Within DFT (r2SCAN), Nb$_{2}$PtAl$_{3}$ (space group P3m1) (remark: without LO-TO splitting) is found to have a highest optical phonon frequency at Γ of 357 1/cm.
Measurements on unstrained GeS (Pnma) find a smallest direct gap of 1.6 eV (single crystal, room-temperature absorption). Within rVV10, orthorhombic GeS (uniaxial strain ε = -1.6% along [001]) is found to have a computed direct band gap of 1.331 eV.
Ta$_{3}$VRh$_{4}$ (space group I4/mmm) was studied in DFT-PBEsol, where its bulk elastic modulus equals 259 GPa.
InCrO$_{2}$ (space group R-3m) was studied in hybrid DFT (HSE06), where its average volume per atom equals 12.6 Å^3/atom.
In experiments on unstrained GaAs (F-43m), the highest zone-centre phonon is 267.5 cm⁻¹ (zone-centre TO phonon). zinc-blende GaAs (space group F-43m) (+1.5% shear strain between [110] and [001]) was studied in Tersoff (force field) (remark: without LO-TO splitting), where its highest optical phonon frequency at Γ equals 350 1/cm.
Within DFT (r2SCAN), CsYIn2I4Br2 (space group P1) (-1% uniaxial strain along [001]) is found to have a lowest optical phonon frequency at Γ (imaginary shown as negative) of 25.15 1/cm and a zero-frequency electronic refractive index (directional average) of 1.963.
As$_{4}$S$_{3}$O (space group P1) was studied in rVV10 (remark: doubtful: the gap is so narrow that the bands may be crossed or inverted), where its computed band gap equals 0.07 eV.
Within DFT-PBEsol, TaAgZn2 (space group P4mm) (on the lattice of TaCuZn2) is found to have an in-plane ρλ product of 10.50 10⁻¹⁶ Ω m² and a bulk resistivity × MFP, c direction of 18.97 10⁻¹⁶ Ω m².